First-principles data

formula, space group, expt., theory, remark, result
LiSr2CuAs2, Pmmn, -, hybrid DFT (HSE06), -, calculated minimum direct band gap 1.19 eV
Ba3Ti3O6(BO3)2, #157, -, hybrid DFT (HSE06), -, calculated minimum direct band gap 4.58 eV; calculated SOC-corrected band gap 4.14 eV
BiHgF3, #160, -, hybrid DFT (HSE06), -, calculated minimum direct band gap 3.25 eV
Li2CeCl6, #162, -, hybrid DFT (HSE06), -, calculated minimum direct band gap 3.22 eV
AgGe2P3, Imm2, -, HSE06+D3, -, calculated minimum direct band gap 0.41 eV; density 4.77 g/cm^3; energy above the lowest-energy combination of other phases 58 meV per atom
Sr3GaN3, P63/m, -, hybrid DFT (HSE06), -, calculated minimum direct band gap 1.53 eV
BeB2C2, #60, -, hybrid DFT (HSE06), -, calculated minimum direct band gap 2.17 eV
Cs2BaCdSb2, #26, -, hybrid DFT (HSE06), -, calculated minimum direct band gap 0.85 eV
CoGaO3, R3c, -, hybrid DFT (HSE06), -, calculated minimum direct band gap 3.53 eV
Rb2O2, #71, -, DFT (r2SCAN), -, calculated minimum direct band gap 2.35 eV
YAgTe2, P3m1, -, hybrid DFT (HSE06), -, calculated minimum direct band gap 2.41 eV
orthorhombic LaGaO3, Pnma, "band gap = 4.4 eV, density = 7.208 g/cm³ (perovskite, from unit-cell volume)", hybrid DFT (HSE06), -, calculated minimum direct band gap 5.56 eV; density 7.22 g/cm^3; energy above the lowest-energy combination of other phases 14 meV per atom
RbK2TbCl6, #146, -, hybrid DFT (HSE06), 4f levels left out, calculated minimum direct band gap 6.67 eV
Sc(SCN)S, P21/m, -, r2SCAN+rVV10, -, calculated minimum direct band gap 2.03 eV
MgSnO3, R3c, -, hybrid DFT (HSE06), -, calculated minimum direct band gap 4.36 eV; density 5.73 g/cm^3; energy above the lowest-energy combination of other phases 13 meV per atom
PbHfO3, #127, "PbHfO3 (perovskite, Pbam): band gap = 3.4 eV (optical measurement)", hybrid DFT (HSE06), -, calculated minimum direct band gap 3.31 eV; density 10.34 g/cm^3; energy above the lowest-energy combination of other phases 56 meV per atom